Simulation summary

formula; symmetry; case; theory; remark; result; lab value
CsRbH2Cl4; I422; at 1 GPa; HSE06; -; "lattice parameter along the a axis 7.164 angstrom; cell parameter along the c axis 8.523 angstrom; ρ 2.750 g cm⁻³; average nearest-neighbor distance 2.023 angstrom; shortest Cl–neighbor distance in the first coordination shell 1.546 angstrom; distance from Cl to its farthest first-shell neighbor 1.546 angstrom"; -
Cl1 Cr1 O1; -; two-dimensional (2D) nanosheet; r²SCAN; -; "lattice parameter along the a axis 3.190 angstrom; lattice parameter b 3.868 angstrom; average nearest-neighbor distance 2.096 angstrom; thickness between the outermost atoms 5.072 angstrom; shortest Cl–neighbor distance in the first coordination shell 2.325 angstrom; distance from Cl to its farthest first-shell neighbor 2.325 angstrom"; -
SrI2; R-3m; -; HSE06+D3; -; "lattice parameter along the a axis 4.800 angstrom; cell parameter along the c axis 42.83 angstrom; ρ 3.980 g cm⁻³; average nearest-neighbor distance 3.293 angstrom"; SrI2 (Pbca): density = 4.42 g/cm³
B3 Ta3 W1; R3m; pressure: 6 GPa; r²SCAN; -; "lattice parameter along the a axis 3.190 angstrom; cell parameter along the c axis 30.03 angstrom; ρ 14.29 g cm⁻³; average nearest-neighbor distance 2.217 angstrom; shortest B–neighbor distance in the first coordination shell 2.191 angstrom; distance from B to its farthest first-shell neighbor 2.458 angstrom"; -
Co1 F4 Ge1; C2/c; pressure: 3 GPa; HSE06; -; "lattice parameter along the a axis 7.032 angstrom; lattice parameter b 10.83 angstrom; cell parameter along the c axis 5.102 angstrom; ρ 4.574 g cm⁻³; average nearest-neighbor distance 2.033 angstrom; mean Co-site bond distance (CN = 6) 2.044 angstrom"; -
Ga1 O6 Y3; Cmc2_1; +0.8% axial strain in the [100] direction; HSE06; -; "lattice parameter along the a axis 8.901 angstrom; lattice parameter b 11.06 angstrom; cell parameter along the c axis 5.383 angstrom; ρ 5.419 g cm⁻³; average nearest-neighbor distance 2.029 angstrom; shortest Y–neighbor distance in the first coordination shell 2.191 angstrom"; Ga1 O6 Y3 (Cmc21): a = 8.843, b = 11.098, c = 5.398 Å (powder, 295 K, X-ray diffraction, on the paper's own axes)
TiNbSb; I4mm; -; r²SCAN; -; "lattice parameter along the a axis 3.546 angstrom; cell parameter along the c axis 8.870 angstrom; ρ 7.817 g cm⁻³; average nearest-neighbor distance 2.900 angstrom; shortest distance between niobium and a neighbouring atom 2.891 angstrom"; -
Al1 Ca2 Si3 Zn4; C222; -; PBEsol; doubtful: the k-mesh, or the interpolation on it, may be too coarse; "lattice parameter along the a axis 5.720 angstrom; cell parameter along the c axis 5.647 angstrom"; -
Ge1 N2 Ti4; Cmcm; +3% axial strain in the [100] direction; r²SCAN; -; "lattice parameter along the a axis 3.285 angstrom; lattice parameter b 10.10 angstrom; cell parameter along the c axis 10.55 angstrom; ρ 5.544 g cm⁻³; average nearest-neighbor distance 2.147 angstrom; shortest Ti–neighbor distance in the first coordination shell 2.052 angstrom"; -
Ge3 P4; P-43m; -; r²SCAN; -; "lattice parameter along the a axis 5.222 angstrom; ρ 3.986 g cm⁻³; average nearest-neighbor distance 2.354 angstrom"; -
Ba2 Ir1 O4; I4/mmm; +2% (001) biaxial strain; r²SCAN; -; "lattice parameter along the a axis 4.090 angstrom; cell parameter along the c axis 13.20 angstrom; ρ 7.987 g cm⁻³; average nearest-neighbor distance 2.217 angstrom; shortest Ba–neighbor distance in the first coordination shell 2.647 angstrom; distance from Ba to its farthest first-shell neighbor 2.895 angstrom"; unstrained Ba2 Ir1 O4 (K2NiF4-type layered perovskite, tetragonal, I4/mmm): a = 4.03, c = 13.333 Å
Pb5 Se3 Te3 Zn1; P3m1; -; HSE06; -; "lattice parameter along the a axis 4.384 angstrom; cell parameter along the c axis 22.11 angstrom; ρ 7.766 g cm⁻³; average nearest-neighbor distance 2.971 angstrom"; -
S1 Se1 Ta1; R-3m; -; r²SCAN+D3(BJ); -; "lattice parameter along the a axis 3.423 angstrom; cell parameter along the c axis 37.39 angstrom; ρ 7.669 g cm⁻³; average nearest-neighbor distance 2.529 angstrom"; -
S5 Sn6; C2/m; +1.6% axial strain in the [001] direction; r²SCAN; -; "lattice parameter along the a axis 7.000 angstrom; lattice parameter b 12.79 angstrom; cell parameter along the c axis 6.691 angstrom; ρ 5.231 g cm⁻³; average nearest-neighbor distance 2.669 angstrom; shortest S–neighbor distance in the first coordination shell 2.641 angstrom"; -
Co1 Hf1 Si1; Pnma; +1.2% (001) biaxial strain; r²SCAN; -; "lattice parameter along the a axis 6.437 angstrom; lattice parameter b 3.857 angstrom; cell parameter along the c axis 6.944 angstrom; ρ 10.23 g cm⁻³; average nearest-neighbor distance 2.449 angstrom; shortest Hf–neighbor distance in the first coordination shell 2.697 angstrom"; -
Co1 Ga1 Ge1; P4/nmm; -1.2% (001) biaxial strain; PBEsol; -; "lattice parameter along the a axis 3.873 angstrom; cell parameter along the c axis 5.492 angstrom; ρ 8.115 g cm⁻³; average nearest-neighbor distance 2.443 angstrom; shortest Ge–neighbor distance in the first coordination shell 2.427 angstrom; distance from Ge to its farthest first-shell neighbor 3.016 angstrom"; -